Simulation summary

| crystal | space group | system | theory | remark | result | expt. |
|---|---|---|---|---|---|---|
| monoclinic CuSnSbSe₃ | P2₁/m | (010) face, film thickness 6.0 Å | GGA-PBEsol | - | surface energy σ 0.4 J/m2 | - |
| MgYTl | - | (101̄0)-oriented slab, thickness ≈ 13 Å, Au substituted for the outermost Tl | LDA | - | density of electronic states g(E) within roughly 0.2 eV on either side of the Fermi level 0.486 states/eV per atom | - |
| W3MoS8 | Pm | sheet, 2 layers | HSE06+D3(BJ) | - | calculated energy band gap 1.8 eV | Mo0.25W0.75S2 (alloy, P63/mmc): optical gap = 1.9 eV (1 layer, reflectance contrast at room temperature) |
| Ti₆Bi₂P | - | (101̄0)-oriented slab, ≈12-Å-thick layer with the outermost Ti substituted by Zr, indices in the ordered crystal's lattice basis | GGA-PBEsol | - | work function 3.8 eV | - |
| hexagonal YHBrI | P6₃mc | - | PET-OMat-S+D3(BJ) (machine-learned potential) | - | cell volume per atom 24 Å³ per atom | - |
| PtTeCl2 | P-1 | - | r²SCAN+rVV10 | doubtful | directionally averaged hole effective mass (harmonic mean) 1.288 m0 | - |
| beta-silyl rubidium | - | (110) face, film thickness 14.0 Å | HISS+SOC | - | calculated lowest direct bandgap 3.426 eV | - |
| orthorhombic MgPd₇Te₂ | Fmmm | Br at the Te position, site fraction 1/6 | r²SCAN | - | density of electronic states g(E) within roughly 0.4 eV on either side of the Fermi level 0.461 states/eV per atom | - |
| tetragonal Sr₂Ca₂SbBiO | I4mm | (100) face, film thickness 7.1 Å | GGA-PBEsol | - | surface energy σ 1.0 J/m2 | - |
| orthorhombic Ag₂SnGeTe₄ | Fmm2 | neutral antisite Ag on the Ge sublattice, relative to the pure elements, supercell of 32 atoms | GGA-PBEsol | - | E_f 0.2 eV | - |
| GdScSi | I4/mmm | (100) surface, 4.2 Å film | GGA-PBEsol | - | work function 3.1 eV | - |
| AgPd5Cd2 | I4/mmm | - | r²SCAN | - | ΔHf -0.3 eV per atom | - |
| cubic ZrCoNiZn | F4̄3m | neutral vacancy on the Zr sublattice, relative to the pure elements, supercell of 32 atoms | GGA-PBEsol | - | E_f 3.3 eV | - |
| monoclinic Ni₃Sb₂As₂ | P2₁/c | (010) face, film thickness 9.5 Å | BEEF-vdW | - | density of electronic states g(E) within roughly 0.2 eV on either side of the Fermi level 0.566 states/eV per atom | - |
| orthorhombic Ti₆TaCo₅ | Immm | (001) face, film thickness 18.9 Å | GGA-PBEsol | - | average nearest-neighbor distance ⟨dNN⟩ 2.499 Å; geometric slab thickness excluding atomic radii 16.89 Å; shortest interatomic contact 2.354 Å | - |
| orthorhombic TaNbWMo | Cmm2 | neutral antisite Nb on the Mo sublattice, 36 atoms per supercell | GGA-PBEsol | doubtful | density of electronic states g(E) within roughly 0.4 eV on either side of the Fermi level 0.716 states/eV per atom | - |
| monoclinic VPd₂NiGe₂ | P2₁/m | (001) face, film thickness 14.4 Å | r²SCAN | - | density of electronic states g(E) within roughly 0.2 eV on either side of the Fermi level 0.488 states/eV per atom; spin polarization near EF 11.75 %; maximum spin magnetic moment on a single atom 2.259 Bohr magnetons | - |
| Rb2CdF4 | I4/mmm | (001) surface, 13.8 Å film | HSE | - | valence band maximum below the vacuum level 7.0 eV | - |
| tetragonal Ni₅Ga₄Al | P4/mmm | (110) face, film thickness 8.2 Å | vdW-DF2 | doubtful | density of electronic states g(E) within roughly 0.2 eV on either side of the Fermi level 0.557 states/eV per atom | - |
| SrCaInN | Cmcm | (001) surface, 14.8 Å film | r²SCAN+SOC | - | density of electronic states g(E) within roughly 0.2 eV on either side of the Fermi level 0.332 states/eV per atom | - |
| HfVO4 | P21/c | (001) surface, 9.7 Å film | vdW-DF | - | valence band maximum below the vacuum level 5.0 eV | - |
| trigonal SrIrCoO₆ | P312 | (112̄0) face, film thickness 5.1 Å | HSE | doubtful: it includes the strain energy of another functional's geometry | surface energy σ 0.6 J/m2 | - |
| Ti2NbMoSe8 | P1 | Bi substituting for Se (site 1 of 4), 1 in 32 | HSE06+D3(BJ) | - | density of electronic states g(E) within roughly 0.4 eV on either side of the Fermi level 0.362 states/eV per atom | - |
| orthorhombic Lu₃TaO₇ | C222₁ | La at the Lu position (7-fold site), site fraction 1/12 | r²SCAN | - | energy of substitution 0.5 eV | - |
| tetragonal Pb₅S₃Se₂ | I4/mmm | (110) face, film thickness 12.0 Å | vdW-DF2 | - | electron affinity 3.5 eV | - |
| monoclinic Ti₅Ni₅Ge₆ | Pm | - | r²SCAN | - | density of electronic states g(E) within roughly 0.4 eV on either side of the Fermi level 0.637 states/eV per atom | - |
| Au2Cu3InSn6 | Cm | neutral Sn vacancy (next to 4 Au and 2 Cu), 36-atom cell, from the pure elements | SevenNet-0 (machine-learned potential) | - | E_f 0.6 eV | - |
| orthorhombic InGaAs₂ | Amm2 | Sn at the As position (next to 1 As and 5 In), site fraction 1/24 | GGA-PBEsol | - | energy of substitution 0.3 eV | - |
| PdNiSn4 | P21/c | (010) surface, 13.9 Å film | HSE | doubtful: it includes the strain energy of another functional's geometry | surface energy σ 0.7 J/m2 | - |
| NbRu3Ge2 | P4/mmm | (101) surface, 11.4 Å film | optB88-vdW | - | density of electronic states g(E) within roughly 0.2 eV on either side of the Fermi level 0.613 states/eV per atom | - |
| tetragonal NiFe | I4₁/amd | (110) face, film thickness 9.9 Å | HSE | - | work function 3.9 eV | - |
| monoclinic Y₂SnTe₄ | C2/m | - | GGA-PBEsol | - | cell volume per atom 34 Å³ per atom | - |